Crystal & Symmetry & Case & measured & Theory & Remark & Result \\
\hline
La$_{2}$CoFeSi$_{4}$ & Amm2 & - & - & DFT (r2SCAN) & - & electronic density of states near the Fermi level (within about 0.2 eV) 0.408 states/eV per atom \\
CoPt3 & P4/nmm & - & CoPt3 (Pm-3m): ordered moment = 1.64 μB (for Co, polarized neutron diffraction) & DFT-PBEsol & doubtful & highest spin magnetic moment among all atomic sites 1.808 Bohr magnetons \\
Ag$_{8}$Pb & I4/mmm & fixed Ag$_{8}$Ga cell & - & DFT (LDA) & - & electronic density of states near the Fermi level (within about 0.2 eV) 0.227 states/eV per atom \\
CsTlCu$_{2}$Br$_{4}$ & I222 & - & - & PET-OMat-S (machine-learned potential) & - & enthalpy of formation -0.92 eV per atom \\